Compound & Symmetry & System & Functional & Calculated band gap [eV] & expt. \\
\hline
(10-10)-oriented lonsdaleite silicon surface & - & 10.0 Å film, hydrogen-capped & DFT-PBE & 0.89 & bulk Si (4-layer polytype, P63/mmc): band gap = 1.2 eV (optical transmission) \\
(11-20)-oriented rhombohedral InGaPAs surface & R3m & 12.4 Å film & r2SCAN+D3(BJ) & 1.38 & - \\
(010)-oriented monoclinic Ge$_{2}$SeTe surface & Cm & 10.1 Å film & DFT-HSE06 & 1.17 & - \\
TaNbSb2 & Imm2 & (010) surface, 9.3 Å film & DFT-PBEsol & 0.00 & - \\
rhombohedral LiSbO$_{3}$ (lithium antimonate) & R-3 & (11-20) slab, 10.4 Å film & DFT-r2SCAN & 2.85 & - \\
Ga3AlP3As & Cm & - & HSE06@PBE & 2.08 & - \\
monoclinic Nb$_{2}$TiVO$_{8}$ & Cm & - & DFT-HSE06 & 0.00 & - \\
alpha-quartz germanium dioxide & P3$_{2}$21 & - & DFT (LDA) & 3.25 & band gap = 6.6 eV (hexagonal, quartz type) \\
Na6AsPSe8 & P-4 & - & HSE06@PBE & 1.51 & - \\
monoclinic Al$_{2}$AsSb & Cm & - & SCAN & 0.80 & - \\
rhombohedral YInO$_{3}$ (yttrium indium oxide) & R32 & - & HSE06@PBE & 4.17 & YInO3 (P63cm): band gap = 3.8 eV (powder, diffuse reflectance edge) \\
γ-stannous fluoride & - & - & LAK & 3.53 & - \\
monoclinic HfZr$_{2}$SnSe$_{8}$ & C2/m & free-standing 2D crystal, 1 layer & r2SCAN+rVV10 & 0.49 & - \\
trigonal WSeS (tungsten sulfoselenide) & P-3m1 & free-standing 2D crystal, 1 layer & PBE+D3(BJ) & 1.80 & WSeS (P3m1): optical gap = 1.89 eV (film, 1 layer, 4 K, reflectance contrast and photoluminescence) \\
cubic Cs$_{2}$KScH$_{6}$ & Fm-3m & - & revTPSS & 3.35 & - \\
cubic SiGe$_{3}$C$_{4}$ & P-43m & - & HSE06@PBE & 2.52 & - \\